Simulation summary

Calculations on the (0 0 1) face of C49-TiSi₂ (8.8 Å film) with r2SCAN meta-GGA yield a vacuum work function of 4.6 eV. Experiment gives TiSi2 (Fddd) a work function of 4 eV (approximate mid-value of reported values).

With optB88-vdW, we obtain for Ni₂AlSb [Pmn2₁, No. 31] (remark: doubtful: it relaxed to a cell whose proportions differ from the given one's by over 8%) an average volume per atom of 15 Å3/atom.

With DFT (PBEsol), we obtain for CoNiSi₂ [Pmc2₁, No. 26] (remark: doubtful: it includes the strain energy of another functional's geometry) a formation enthalpy of -0.6 eV atom⁻¹.

With r2SCAN meta-GGA, we obtain for the (112̄0) face of ordered In₀.₅Al₀.₅N [R3m, No. 160] (8.3 Å film) an avg. NN distance rNN of 1.912 Å, a distance between the top and bottom atomic planes of the slab of 7.008 Å and a shortest interatomic distance of 1.803 Å.

Calculations on the (100) surface of MoP2 [C2/m] (11.1 Å film) with DFT (PBE) yield an avg. NN distance rNN of 2.414 Å, a distance between the top and bottom atomic planes of the slab of 9.383 Å and a shortest interatomic distance of 2.253 Å.

With DFT (PBEsol), we obtain for Mg2Ir5CoB2 [P4/mbm] a formation enthalpy of -0.4 eV atom⁻¹.

Calculations on a neutral v_Zn center (site 1 of 4) in Mg₃Zn₄O₇ [R3m, No. 160] (42-atom cell, from the pure elements) with DFT (PBEsol) yield a formation enthalpy of 5.7 eV.

Calculations on ordered Ga₁.₅Al₁.₅AsN₂ [Cm, No. 8] with PET-OMAD-S (machine-learned potential) yield a formation enthalpy of -0.7 eV atom⁻¹.

Calculations on a neutral Se vacancy in a sheet of Al2TeSe (36-atom cell, from the pure elements) with PBE+D3(BJ) (remark: doubtful: it includes the strain energy of another functional's geometry) yield a formation enthalpy of 3.7 eV.

With DFT (PBE), we obtain for the (1 1 0) face of tetragonal SiS₂ (12.0 Å film) a surface energy of 0.6 J m⁻².

With MACE-MPA-0 (machine-learned potential), we obtain for the (101̄0) face of Cr₂GaC MAX phase [P6₃/mmc, No. 194] (12.3 Å film) a surface energy of 2.4 J m⁻².

Calculations on wurtzite GaP [P63mc] with DFT (PBEsol) yield an average volume per atom of 20 Å3/atom. In the lab, GaP (F-43m) shows a volume of 20.24 Å³/atom (diffraction).

Calculations on the (0 0 1) face of Li₂MnCoAs₂ [P4̄m2, No. 115] (18.7 Å film) with r2SCAN meta-GGA yield a N(E) within ~0.2 eV of EF of 0.477 states/eV per atom, a spin polarisation in the vicinity of the Fermi level of 18.48 % and a highest spin moment of any atom of 3.459 μB.

With DFT-LDA, we obtain for the (1 1 0) face of L10 NiCu [P4/mmm, No. 123] (10.6 Å film) (remark: doubtful: it includes the strain energy of another functional's geometry) a surface energy of 2.4 J m⁻².

Calculations on Ti₃MoN₂ [Imm2, No. 44] with MACE-MPA-0 (machine-learned potential) (remark: without LO-TO splitting) yield a highest optical phonon frequency at Γ of 566 1/cm.

Calculations on a Ge_Al center (site 1 of 4) in Al₄BAs₄Sb [P1, No. 1] (1 in 12) with PET-OMAD-S (machine-learned potential) yield an energy of substitution of 0.7 eV.

Calculations on an isolated sheet of 1T-TiSe₂ (2 layers) with DFT-LDA yield an energy of cleavage of 0.3 J m⁻².

With PBE+D3(BJ), we obtain for a sheet of In2SeS [P3m1] (3 layers) an average electron effective mass of 0.16 mₑ.

Calculations on ordered Sn₀.₃₇₅Si₀.₆₂₅ [Amm2, No. 38] with r2SCAN meta-GGA yield a formation enthalpy of 0.2 eV atom⁻¹.

Calculations on the (0 1 0) face of orthorhombic ZrRuP (5.8 Å film) with DFT (PBEsol) yield a vacuum work function of 4.1 eV.

With DFT-LDA, we obtain for NbW₃Se₈ [Pmm2, No. 25] a formation enthalpy of -0.6 eV atom⁻¹.

With HSE06 hybrid DFT, we obtain for the (1 0 0) face of ordered In₀.₇₅Ga₀.₂₅Te₀.₅Se₀.₅ [C2, No. 5] (8.2 Å film) a CBM depth below vacuum of 4.4 eV.

Calculations on the (1 1 1) face of cuprite-type Ag₂O (10.7 Å film) with DFT-LDA yield a CBM depth below vacuum of 4.8 eV.

Calculations on the (101̄0) face of KSnAs [P6₃mc, No. 186] (3.6 Å film) with r2SCAN meta-GGA yield a CBM depth below vacuum of 3.7 eV.

Calculations on a neutral Al vacancy in Mg3Pt2Al [Fd-3m] (24-atom cell) with DFT (PBEsol) yield a mean outward displacement of first-shell atoms from the defect site of 0.035 Å and a displacement d_max of the most displaced host atom of 0.111 Å.

With DFT (PBE), we obtain for the (010) surface of TiNbGe2 [Cmmm] (4.7 Å film) (remark: doubtful: it includes the strain energy of another functional's geometry) a surface energy of 0.9 J m⁻².

With DFT (PBEsol), we obtain for the (1 0 0) face of HfNbO₄ [I4̄m2, No. 119] (7.9 Å film) a N(E) within ~0.2 eV of EF of 0.400 states/eV per atom.

With r2SCAN meta-GGA, we obtain for MgZn2Al2Si3N8 [Pm] an average electron effective mass of 0.36 mₑ.

With MACE-MPA-0 (machine-learned potential), we obtain for Ta₆GaGe [Pm3̄, No. 200] a ΔH_mix relative to Ta₃Ge (Pm3̄n) and Ta₃Ga (Pm3̄n) of -4.212 meV atom⁻¹.

Calculations on the (101̄1) face of ilmenite-type KSbO₃ (9.1 Å film) with r2SCAN+D3(BJ) (remark: doubtful: it includes the strain energy of another functional's geometry) yield a surface energy of 0.9 J m⁻².

With r2SCAN meta-GGA, we obtain for Ti₂CrN₃ [Immm, No. 71] a calculated energy band gap of 0.0 eV.

Calculations on ordered In₁.₅Ga₀.₅Se₁.₅S₁.₅ [P1, No. 1] with MACE-MPA-0 (machine-learned potential) yield a bulk elastic modulus of 62 GPa.